Calculated properties

YCuSnS3 (Ama2) by optB88-vdW => volume 21.7 Å³/atom
CoNi4Cu5 (C2/m) by MACE-MPA-0 (machine-learned potential) => volume 11.4 Å³/atom
Hf<sub>3</sub>Pd<sub>2</sub>In<sub>3</sub> (P-62m, hexagonal) by r²SCAN => volume 19.9 Å³/atom
SrCaIn2Al2Se8 (P422) by r²SCAN => volume 28.1 Å³/atom
Hf<sub>2</sub>Bi<sub>3</sub>Sb<sub>3</sub> (Cm, monoclinic) by r²SCAN => volume 26.5 Å³/atom
Nb<sub>8</sub>Zr (C2/m, monoclinic) by GFN1-xTB (tight binding) => volume 19.8 Å³/atom
TiVPt<sub>6</sub> (P4/mmm, tetragonal) by r²SCAN => volume 15.0 Å³/atom
Cu<sub>5</sub>Pd<sub>3</sub>Sn<sub>3</sub> (Cm, monoclinic) by HSE06 => volume 15.3 Å³/atom
Ti<sub>6</sub>CrMnIr<sub>4</sub> (Amm2, orthorhombic) by PBEsol => volume 14.0 Å³/atom
Al4PSb3 (Cm) by PET-OMat-S (machine-learned potential) => volume 27.7 Å³/atom
HfTi<sub>2</sub>V<sub>2</sub>N<sub>5</sub> (I4/mmm, tetragonal) by r²SCAN => volume 9.7 Å³/atom
Hf<sub>2</sub>Se (P6<sub>3</sub>/mmc, hexagonal) by r²SCAN => volume 20.9 Å³/atom
SSb4SeTe4 (No. 6) by HSE06+D3(BJ) => volume 28.3 Å³/atom
RhPt<sub>2</sub>Ni<sub>2</sub>Al<sub>5</sub> (P4/mmm, tetragonal) by r2SCAN+rVV10 => volume 13.0 Å³/atom
Sc2InAlN4 (P4mm) by PET-OMat-S (machine-learned potential) => volume 11.3 Å³/atom
AlB3As4 (R3m) by r²SCAN => volume 15.8 Å³/atom
Li<sub>6</sub>NCl<sub>3</sub> (P-3m1, trigonal) by r²SCAN => volume 14.0 Å³/atom
MgZnAl4O8 (Amm2) by SevenNet-0+D3(BJ) (machine-learned potential) => volume 8.7 Å³/atom
K2Al2SeSTe2 (C2) by PBEsol+D3(BJ) (remark: doubtful: it relaxed to a cell whose proportions differ from the given one's by over 8%) => volume 29.3 Å³/atom
Pt<sub>2</sub>PdNi<sub>4</sub> (R3m, rhombohedral) by EAM (force field) => volume 12.8 Å³/atom
Na5HClF3 (Cm) by SevenNet-0+D3(BJ) (machine-learned potential) => volume 14.4 Å³/atom
Ag<sub>4</sub>AlGa<sub>3</sub>Se<sub>8</sub> (P1, triclinic) by HSE06 => volume 25.1 Å³/atom
HfZrN2O (I4mm) by MACE-MPA-0 (machine-learned potential) => volume 17.8 Å³/atom
AgBiOSe (P4/nmm, tetragonal) by MACE-MPA-0 (machine-learned potential) => volume 19.5 Å³/atom
Rb2Se5 (C2/m) by r²SCAN => volume 31.7 Å³/atom; vs lab value: Rb2Se5 (P212121): volume 32.22 Å³/atom (diffraction)
NiSn (P6/mmm, hexagonal) by PBEsol => volume 16.8 Å³/atom; vs lab value: NiSn (P63/mmc): volume 18.18 Å³/atom (diffraction)
RbNpCuS3 (Cmcm) by MACE-MPA-0 (machine-learned potential) => volume 25.6 Å³/atom; vs lab value: volume 24.26 Å³/atom (100 K, diffraction)
alpha-Ga<sub>2</sub>O<sub>3</sub> by r²SCAN => volume 9.7 Å³/atom; vs lab value: Ga2O3 (C2/m): volume 10.44 Å³/atom (273 K, diffraction)
Y<sub>4</sub>O<sub>3</sub> (Fmmm, orthorhombic) by MACE-MPA-0 (machine-learned potential) => volume 16.5 Å³/atom
Cs4K4TeSe3 (I4mm) by r²SCAN => volume 42.1 Å³/atom
Sr<sub>2</sub>CuO<sub>3</sub> (Immm, orthorhombic) by MACE-MPA-0 (machine-learned potential) => volume 14.9 Å³/atom; vs lab value: volume 14.54 Å³/atom (diffraction)
Pd<sub>3</sub>Se (I-4, tetragonal) by PET-OMAD-S (machine-learned potential) => volume 15.4 Å³/atom